DFT results

LiTi3O4 [P-31m] was studied in r²SCAN, where its K<sub>0</sub> equals 127 GPa.
Ti2WO6 [P-31m] was studied in r²SCAN+U, where its K<sub>0</sub> equals 235 GPa.
Ce(CO3)(OH)2 [P21] was studied in r²SCAN+rVV10, where its K<sub>0</sub> equals 71 GPa.
Within LDA, trigonal RhCu<sub>3</sub>H [P3m1, #156] is found to have a K<sub>0</sub> of 204 GPa.
Ti8CdB14Sb [P3m1] was studied in r²SCAN, where its K<sub>0</sub> equals 188 GPa.
Within r²SCAN, orthorhombic Y<sub>2</sub>IrSi [Amm2, #38] is found to have a K<sub>0</sub> of 99 GPa.
Within r²SCAN+rVV10, rhombohedral KScSeS [R3m, #160] is found to have a K<sub>0</sub> of 51 GPa.
orthorhombic TaCu<sub>3</sub>Po<sub>3</sub>Se [Pma2, #28] was studied in r²SCAN, where its K<sub>0</sub> equals 34 GPa.
Within r²SCAN, trigonal Fe<sub>3</sub>Rh<sub>2</sub>Ga [P-3m1, #164] is found to have a K<sub>0</sub> of 198 GPa.
Within r²SCAN, orthorhombic MgPdTeO<sub>6</sub> [Pnc2, #30] is found to have a K<sub>0</sub> of 179 GPa.
Within r²SCAN+rVV10, orthorhombic CsMgSiTe<sub>3</sub> [Pbcn, #60] is found to have a K<sub>0</sub> of 16 GPa.
hexagonal Hf<sub>5</sub>Sn<sub>2</sub>B<sub>8</sub> [P-6m2, #187] was studied in GGA-PBEsol, where its K<sub>0</sub> equals 183 GPa.
Within r²SCAN+rVV10, Ta15Se28 [P321] is found to have a K<sub>0</sub> of 52 GPa.
Within r²SCAN+rVV10, orthorhombic AuGaS<sub>2</sub> [Ibam, #72] is found to have a K<sub>0</sub> of 33 GPa.
NbGeAs [P4/nmm] was studied in r²SCAN, where its K<sub>0</sub> equals 148 GPa.
Within GGA-PBEsol, cubic Ti<sub>8</sub>Pt<sub>8</sub>InSi<sub>7</sub> [F-43m, #216] is found to have a K<sub>0</sub> of 174 GPa.
Within r²SCAN, tetragonal Cu<sub>16</sub>Hg<sub>8</sub>Si<sub>7</sub>PoTe<sub>32</sub> [P-42m, #111] is found to have a K<sub>0</sub> of 52 GPa.
Within r²SCAN+U, tetragonal lithium molybdate [I-42d, #122] is found to have a K<sub>0</sub> of 52 GPa.
1T-palladium ditelluride was studied in r²SCAN+rVV10, where its K<sub>0</sub> equals 63 GPa. Measurements on it find a bulk modulus of 62.9 GPa (trigonal layered CdI2-type, powder, 300 K, high-pressure XRD).
Within r²SCAN, hexagonal manganese mononitride [P6<sub>3</sub>/mmc, #194] is found to have a K<sub>0</sub> of 201 GPa. In experiments on MnN (I4/mmm), the bulk modulus is 173 GPa (powder, X-ray diffraction in a diamond anvil cell).
Within r²SCAN, tetragonal Zr<sub>2</sub>AgH<sub>3</sub> [P4/mmm, #123] is found to have a K<sub>0</sub> of 128 GPa.
Within GGA-PBEsol, hexagonal Ba<sub>2</sub>LaIn<sub>4</sub>B<sub>4</sub>N<sub>4</sub> [P-6m2, #187] is found to have a K<sub>0</sub> of 66 GPa.
orthorhombic Sr<sub>5</sub>NiPd<sub>3</sub>Zn [Cmc2<sub>1</sub>, #36] was studied in r²SCAN, where its K<sub>0</sub> equals 36 GPa.
hexagonal Nb<sub>8</sub>Co<sub>2</sub>Al<sub>9</sub> [P-6m2, #187] was studied in r²SCAN, where its K<sub>0</sub> equals 165 GPa.
Within r²SCAN, orthorhombic CaFe<sub>6</sub>Al<sub>6</sub> [Immm, #71] is found to have a K<sub>0</sub> of 115 GPa.
Within r²SCAN, In$_{3}$K$_{2}$O$_{6}$Rb [P$\bar{3}$m1] is found to have a K<sub>0</sub> of 100 GPa.
Within r²SCAN, orthorhombic Sm<sub>3</sub>Ru<sub>2</sub>GaGe<sub>2</sub> [Cmcm, #63] is found to have a K<sub>0</sub> of 87 GPa.
orthorhombic SrEr<sub>2</sub>Te<sub>4</sub> [Pnma, #62] was studied in r²SCAN+rVV10, where its K<sub>0</sub> equals 47 GPa.
Within r²SCAN, orthorhombic ordered Ta<sub>0.5</sub>Nb<sub>1.5</sub>CoSi<sub>2</sub> [Pmm2, #25] is found to have a K<sub>0</sub> of 222 GPa.
NaZr4N6 [Cmcm] was studied in r²SCAN, where its K<sub>0</sub> equals 146 GPa.
Within r²SCAN+rVV10, LiBiTeI2 [P3m1] is found to have a K<sub>0</sub> of 18 GPa.
Within r²SCAN+rVV10, monoclinic YMg<sub>2</sub>SbN<sub>4</sub> [P2/c, #13] is found to have a K<sub>0</sub> of 170 GPa.